Simulation summary

gaspéite (NiCO3) by PBE+D3 (remark: D3 may have made this false) → spin magnetic moment of Ni 1.54 μB [measured: ordered moment 1.9 μB (for Ni, at 4.5 K, by neutron diffraction, on a powder)]
ZnTe by OFR2 → enthalpy of formation -0.49 eV/atom [measured: formation enthalpy -28.1 kcal/mol (298 K)]
cubic perovskite BaTiO3 by AM05 → calculated bandgap 1.79 eV [measured: band gap 3.41 eV (thermal gap from high-temperature equilibrium conductivity (above 600 C), conductivity minimum vs PO2)]
bismoclite (BiOCl), based on the r²SCAN-rVV10 crystal structure by an optimally tuned hybrid with spin-orbit coupling → calculated minimum direct band gap 4.45 eV [measured: smallest direct gap 3.5 eV (298 K, optical absorption)]
orthorhombic BaZn2As2, r²SCAN-relaxed geometry by an optimally tuned hybrid with spin-orbit coupling → calculated bandgap 0.74 eV [measured: BaZn2As2 (tetragonal ThCr2Si2-type (beta), I4/mmm): band gap 0.23 eV (ceramic, four-probe dc conductivity)]
2-MnP4 (P-1, triclinic) by PBEsol → length of lattice vector a 5.060 Å, b 5.769 Å, cell length c 5.809 Å, α 107.40 deg, unit-cell angle β 115.88 deg, γ 93.88 deg [measured: a = 5.861, b = 5.104, c = 5.836 Å (diffraction, on the paper's own axes)]
B11 ZrAg (P4/nmm, tetragonal) by MACE-MPA-0 (a learned potential that was trained on PBE), at its own relaxed structure and not DFT's → cell volume per atom 20.1 Å³/atom [measured: volume 19.85 Å³/atom (diffraction)]
β-Ga2Se3 (Cc) by HSE06 → length of lattice vector a 6.744 Å, b 11.893 Å, cell length c 6.698 Å, unit-cell angle β 108.41 deg [measured: a = 6.661, b = 11.652, c = 6.649 Å (X-ray powder diffraction, on the paper's own axes)]